DFT results

ordered Cd₀.₂Zn₀.₈Te (P3m1)
functional: DFT-r2SCAN
cell volume per atom: 29.9 A^3/atom

LuAsO₄ (lutetium arsenate) (I4₁/amd)
functional: DFT-r2SCAN
cell volume per atom: 12.7 A^3/atom
observed: volume 12.53 Å³/atom (diffraction)

TlFeMo₂O₈ (P-3m1)
functional: DFT-HSE06
cell volume per atom: 17.9 A^3/atom

Pd₂Si (palladium silicide) (P-62m)
functional: DFT-r2SCAN
cell volume per atom: 14.1 A^3/atom
observed: volume 13.94 Å³/atom (diffraction)

Pd₃Pb₂P (P4₁32)
functional: DFT-r2SCAN
cell volume per atom: 18.6 A^3/atom

Mo₇B₃ (P6₃mc)
functional: DFT-r2SCAN
cell volume per atom: 12.6 A^3/atom

Sr₂ZnAl (Amm2)
functional: r2SCAN+rVV10
cell volume per atom: 32.0 A^3/atom

Ce₃CoC₄ (P-1)
functional: DFT-r2SCAN
cell volume per atom: 15.7 A^3/atom

SrAuO₂ (C2/m)
functional: PBE0
cell volume per atom: 15.8 A^3/atom

NbCuGe (Pnma)
functional: DFT-r2SCAN
cell volume per atom: 14.7 A^3/atom

Hf₆NiSn₂ (P-62m)
functional: DFT-r2SCAN
cell volume per atom: 20.6 A^3/atom

LaY₂Mg₂ (I4/mmm)
functional: DFT-r2SCAN
cell volume per atom: 30.6 A^3/atom